BaH2 (space group P63/mmc)
functional: r²SCAN+rVV10
formation energy: -0.65 eV atom⁻¹
measured: BaH2 (orthorhombic, Pnma): formation enthalpy -41 kcal/mol

Sc₂Pt₃In (space group P3̄m1)
functional: r2SCAN
formation energy: -1.13 eV atom⁻¹

MnAuGe (space group P4/nmm)
functional: r2SCAN
crystal density: 10.19 g/cm^3
E_coh: 3.53 eV atom⁻¹
D(E_F): 0.284 per eV per atom

Mg3S2F2 (space group R-3m)
functional: PBE
calculated band gap: 0.00 eV

vanadium ferrite (space group C2/m)
functional: r²SCAN+U
maximum local magnetic moment: 3.71 μB
μ_0M: 0.15 T
measured: Fe2VO4 (spinel, Fd-3m): saturation moment per atom 0.103 μB (4.2 K, at 11 kG, vibrating coil magnetometer)

Sr₄Fe₄O₁₁ (space group P4/mmm)
functional: r²SCAN+U
maximum local magnetic moment: 3.80 μB
μ_0M: 0.00 T
ferromagnetic stabilization energy relative to the lowest competing magnetic order: -128 meV per magnetic atom
measured: Sr4Fe4O11 (orthorhombic oxygen-vacancy-ordered perovskite, Cmmm): ordered moment 3.55 μB (powder, for Fe, neutron diffraction)

GdC3 (space group Immm)
functional: r2SCAN
crystal density: 6.71 g/cm^3
E_coh: 6.82 eV atom⁻¹
D(E_F): 0.26 per eV per atom

spinel cobalt orthogermanate
functional: r²SCAN+U+rVV10
crystal density: 5.88 g/cm^3
energy relative to competing phases: -15 meV per atom

Lu₂Co₁₅Ni₂ (space group R3̄m)
functional: r2SCAN
maximum local magnetic moment: 1.90 μB
μ_0M: 1.32 T
unsigned degree of spin polarisation at E_F: 65 %
ferromagnetic stabilization energy relative to the lowest competing magnetic order: 138 meV per magnetic atom

Ba3Mn4As2P4 (space group Pmm2), transition: Néel
functional: r²SCAN fit to orders, mean field
T_N^MF (total-energy mapping): 1357 K

Fe₃O₄Br (space group Cc)
functional: PBE
magnetic moment: 0.00 μB per atom

HgPdS2 (space group C2/m)
functional: r2SCAN
atomic volume: 21.9 Å³ per atom

(SCl3)(AsF6) (space group P63)
functional: r²SCAN+D4
crystal density: 2.47 g/cm^3
energy relative to competing phases: 49 meV per atom

Ti₃MnC₃N (space group Pm3̄m)
functional: r2SCAN
crystal density: 5.33 g/cm^3
energy relative to competing phases: 99 meV per atom
E_coh: 6.54 eV atom⁻¹
D(E_F): 0.25 per eV per atom

Mo5PtB2 (space group I4/mcm)
functional: PBE
calculated band gap: 0.00 eV

La₄O₄Se₃ (space group Amm2)
functional: r²SCAN+rVV10
formation energy: -3.16 eV atom⁻¹

Cs₂CaYBr₆ (space group P6̄m2)
functional: r²SCAN+rVV10
atomic volume: 36.1 Å³ per atom

NaTcO(AsO₄) (space group C2/c)
functional: r2SCAN
atomic volume: 12.3 Å³ per atom

Cs₄RbAgBi₂ (space group R3̄m)
functional: r²SCAN+rVV10
crystal density: 5.14 g/cm^3
energy relative to competing phases: 19 meV per atom
E_coh: 1.99 eV atom⁻¹

AgAlF₅ (space group C2/c)
functional: r2SCAN
atomic volume: 12.8 Å³ per atom

Ba₃Dy₄O₉ (space group R32)
functional: HSE06
remark: 4f moments left out
magnetic moment: 0.00 μB per atom

Pd2Al (space group Pnma)
functional: PBE
formation energy: -0.82 eV atom⁻¹

Al2SiO2N2 (space group P21/m)
functional: the RPA on formation and cohesion (on PBEsol's orbitals)
formation energy E_f at the RPA level: -2.19 eV atom⁻¹
cohesive energy in the random-phase approximation: 5.79 eV atom⁻¹

CsCu₂VS₄ (space group Ama2)
functional: r²SCAN+rVV10
magnetic moment: 0.00 μB per atom